We ran HSE06 on YLuZnIn in I4/mmm and found that its polycrystalline P-wave velocity is 3.877 km/s, its aggregate shear-wave velocity V_S is 2.252 km/s and its Debye temperature from elastic constants is 257.9 K.
When GaAl2As2Sb in I-4m2 is calculated with PET-OMat-S (machine-learned potential), the second-order elastic constant C44 is 42.52 GPa, the Poisson's ratio (Voigt–Reuss–Hill average) is 0.254, the empirical Vickers hardness estimate is 5.065 GPa, the polycrystalline P-wave velocity is 4.896 km/s, the aggregate shear-wave velocity V_S is 2.812 km/s and the Debye temperature from elastic constants is 314.7 K.
We ran PET-MAD-S 1.6 (machine-learned potential) on BaSrIrGa in R3m (remark: without LO-TO splitting) and found that its ω_max(Γ) is 200 cm⁻¹.
We ran PET-MAD-S 1.6 (machine-learned potential) on Ta2HfMoP4 in P3m1 and found that its formation energy is -1.0 eV/atom.
When LiVF6 in Fm-3m is calculated with r2SCAN, the static dielectric constant κ is 7.
We ran vdW-DF3-opt1 on KHI2 in I4/mcm and found that its Debye temperature from elastic constants is 140.5 K.
We ran r2SCAN on LuCuNO in P4/mmm and found that its formation energy is -1.4 eV/atom.
We ran HSE06 on SiGe9 in I-4m2 (uniaxial strain ∥ [110]: +1.6%, transverse dimensions constant) and found that its calculated smallest valence-to-conduction band gap at the same k-point is 0.822 eV, its strain energy is 2.379 meV per atom and its applied uniaxial stress (σ > 0 for tension) is 2.079 GPa.
When Ti3W5 in C2 is calculated with SevenNet-l3i5 (machine-learned potential), the formation energy is -0.1 eV/atom.
We ran r2SCAN on TiW2Pt in Ama2 and found that its formation energy is -0.3 eV/atom.
When Mg2Zn4SSe2Te3 in Pm is calculated with PBEsol, the aggregate shear-wave velocity V_S is 2.068 km/s and the Debye temperature from elastic constants is 233.4 K.
We ran SevenNet-l3i5 (machine-learned potential) on NbRh2Hg in I4/mmm (+2% biaxial strain parallel to (001)) (remark: doubtful: it relaxed to a cell whose proportions differ from the given one's by over 8%) and found that its strain energy is 0.840 meV per atom and its average of the two in-plane principal stresses (tension taken as positive) is 0.261 GPa.
We ran HSE06+D3(BJ) on Hf2GeS4Se2 in Cm (remark: without LO-TO splitting) and found that its ω_max(Γ) is 369 cm⁻¹.
We ran r2SCAN on NaP3 in I4/mcm (remark: doubtful) and found that its mean high-frequency relative permittivity is 8.018 and its isotropically averaged refractive index n(λ → ∞) is 2.832.
We ran LDA on MoInOCl4 in C2 (remark: doubtful) and found that its formation energy is -1.3 eV/atom.
Experiment gives unstrained KNbO3 (P4mm) a volume of 12.98 Å³/atom (diffraction). When rhombohedral potassium metaniobate in R3m (+1.5% [1-100] uniaxial strain) is calculated with PBEsol, the atomic volume is 13 A^3/atom.
We ran r2SCAN on TiVNb2N2 in Imm2 and found that its atomic volume is 13 A^3/atom.
When WRh in Pmma is calculated with LDA (remark: doubtful: it includes the strain energy of another functional's geometry), the formation energy is -0.2 eV/atom.
In experiments on LaPtSn (Pnma), the volume is 23.63 Å³/atom (diffraction). When LaPtSn in P-6m2 is calculated with r2SCAN, the atomic volume is 25 A^3/atom.
When TaTe2H in R3m is calculated with SOGGA11-X, the calculated smallest valence-to-conduction band gap at the same k-point is 3.872 eV.
When ZnCdN12 in P1 is calculated with PBEsol (remark: doubtful: the cell and its end members may not have kept one structure), the mixing energy relative to ZnN6 and CdN6 in the C2 structure is 1.920 meV per atom.
We ran OFR2 on Zr2Ni2Sn in Cmmm and found that its D(E) averaged from about 0.2 eV below to about 0.2 eV above E_F is 0.614 states/eV per atom.
We ran r2SCAN on Cs2MoO2S2 in C2/c ((001) in-plane biaxial strain of -3.6%, no out-of-plane cell relaxation) and found that its static dielectric constant κ is 6.
When CsMgSbBr6 in P312 (1.5 GPa) is calculated with HSE06, the min. optical phonon freq. at Γ (imag. as negative) is 10.33 cm⁻¹.